Crystal	Symmetry	Case	observed	Theory	Calculated band gap [eV]
SrIn2O4	Pnma	-3% biaxial strain in the (010) plane	SrIn2O4 (Pnma): optical gap = 3.8 eV (from a Tauc plot, at an unstated temperature, by diffuse reflectance, on a powder)	hybrid DFT (HSE06)	3.61